Computed values

According to DFT-r2SCAN, Sc$_{2}$CoCuSn$_{2}$ (Pmc2$_{1}$) has a compression modulus of 90 GPa.

According to DFT-r2SCAN, a (101)-oriented Zr$_{5}$Al$_{3}$ surface (I4/mcm) has a surface energy of 1.79 J/m^2.

According to DFT-r2SCAN, LaCu$_{2}$Cd$_{9}$ (I4$_{1}$/amd) has a shear modulus of elasticity of 39 GPa and a modulus of elasticity of 99 GPa.

At the r2SCAN+rVV10 level, CuBe$_{2}$GaSe$_{4}$ (I$\bar{4}$) shows a net magnetic moment μ of 0.00 μB/atom.

At the DFT-r2SCAN level, TaSbO$_{4}$ (Pnna) shows a STH level depth of 1.39 eV and a self-trapping energy E$_{ST}$ of a hole of 0.43 eV.

At the DFT-r2SCAN level, Hf16Al24C32Cl (P3m1) (no spin) shows a calculated bandgap of 0.00 eV.

According to DFT-r2SCAN, a neutral Br vacancy (V_{Br}) in Sr2AsBr (R-3m, No. 166) (Br-rich) has a defect formation energy of 4.30 eV.

In the lab, ZnS (F-43m) shows a band gap of 3.68 eV (zincblende, 300 K). According to QSGW, cubic ZnS has a calculated bandgap of 4.35 eV.

According to r2SCANh, La$_{24}$YIn$_{7}$O$_{48}$ (Cm) has an average volume per atom of 16.4 A^3/atom.

Experiment gives SmRhO3 (Pnma) a volume of 11.81 Å³/atom (294 K, diffraction). At the first-order quasi-harmonic phonons in HSE06 (with r2SCAN's k-mesh correction) level, SmRhO$_{3}$ (Pnma) shows a mean atomic volume at 300 K from the HSE06 hybrid functional with lattice vibrations included of 11.86 A^3/atom and an absolute ratio of negative- to positive-Grüneisen mode contributions to thermal expansion at 300 K (HSE06) of 0.00 %.

At the DFT-r2SCAN level, Bi$_{7}$V$_{8}$ReO$_{32}$ (P1) shows an E$_{f}$ of -2.06 eV per atom.

According to r2SCAN+D4, Sb2OSe2 (C2/m) has a theoretical density of 5.74 g cm⁻³ and a decomposition energy (negative if stable) of 6 meV per atom.

At the DFT-r2SCAN level, a (10$\bar{1}$1)-oriented ZrNb$_{2}$Fe$_{9}$ surface (P3m1) shows a surface energy of 2.56 J/m^2.

According to PBE0, La2Si3O9 (P63/m) has a calculated bandgap of 7.01 eV.

At the r2SCAN+rVV10 level, TiZnGa$_{2}$ (P4/mmm) shows an E$_{f}$ of -0.43 eV per atom.

At the DFT-r2SCAN level, a (100)-oriented perovskite CaMnO$_{3}$ surface (Pnma) shows a surface energy of 1.36 J/m^2.

According to DFT-r2SCAN, the (104) surface of YRh2Si2 (I4/mmm) has a surface energy of 1.79 J/m^2.

At the DFT-r2SCAN level, HfWO$_{4}$ (Cmmm) shows an E$_{f}$ of -2.78 eV per atom.

According to DFT-HSE06, BiMnO(AsO4) (P-1) has an E$_{f}$ of -1.51 eV per atom.

At the r2SCAN+U level, CaTi2O4-type MgCr$_{2}$O$_{4}$ shows a net magnetic moment μ of 0.00 μB/atom.

According to GW (G0W0 from r2SCAN), BiRuSe (P2$_{1}$/c) (start: r²SCAN) has a calculated bandgap of 0.66 eV.

At the HSE06+D3 level, Zn$_{2}$P$_{2}$Se$_{6}$ (C2/m) shows a net magnetic moment μ of 0.00 μB/atom.

According to HSE06, as a correction to r2SCAN+rVV10, a (11$\bar{1}$)-oriented BiAuW$_{2}$O$_{8}$ surface (C2/m) has an ionization energy (HSE06) of 8.03 eV and an EA (HSE06) of 4.68 eV.

According to a hydrogen-like model (on r2SCAN's band mass), the Li$_\text{i}$ defect in CuGaOS (P2$_{1}$/c) (remark: a hydrogen-like estimate) has a donor level below the CBM of 0.03 eV and an energy separation between the deepest defect level and the nearest band edge of 0.03 eV.

According to revTPSS, Zr$_{4}$AlC$_{3}$ (P6$_{3}$/mmc) has a theoretical density of 5.87 g cm⁻³ and an electronic density of states at the Fermi level N(E$_{F}$) of 0.20 per eV per atom.

According to DFT-r2SCAN, the (331) surface of Co2VAl (Fm-3m) has an electron work function of 4.23 eV.

According to DFT-r2SCAN, ordered Ge$_{0.25}$Si$_{0.75}$O$_{2}$ (Immm) has a net magnetic moment μ of 0.00 μB/atom.

According to an optimally tuned hybrid (PBE-based, with a spin-orbit correction), AuScW$_{2}$O$_{8}$ (P2/c) has a calculated E$_{g}$,dir − E$_{g}$,fund (OT hybrid functional) of 0.27 eV.

According to DFT-r2SCAN, Ni$_{47}$Cu$_{16}$In (I4/mmm) (remark: the magnetic order is undecided) has a maximum atomic magnetic moment μ$_{max}$ of 0.63 μ_B, a net magnetization of 0.43 T and an absolute value of the spin polarization at E$_{F}$ of 58 %.

At the DFT-r2SCAN level, Ni$_{47}$Ge$_{16}$P (I4/mmm) shows a compression modulus of 210 GPa.

At the DFT-r2SCAN level, Cu$_{3}$Mn(IO$_{3}$)$_{6}$ (P$\bar{1}$) shows a compression modulus of 34 GPa.

At the r2SCAN+rVV10 level, AgCuCdSiTeSe3 (P1) shows a theoretical density of 5.64 g cm⁻³, a decomposition energy (negative if stable) of 41 meV per atom and a cohesive energy E$_{c}$ of 3.36 eV per atom.